DFT results

Compound, Space group, Theory, Volume [Å³/atom], observed
NaSbSeTe, R3m, MACE-MPA-0 (machine-learned potential), 29.6, -
GaInO3, R32, DFT-LDA, 10.9, GaInO3 (P63/mmc): volume 11.42 Å³/atom (diffraction)
LiCuAl10O16, P2/m, MACE-MPA-0 (machine-learned potential), 9.3, -
WTiO5, Pmn21, GGA-PBE, 13.5, -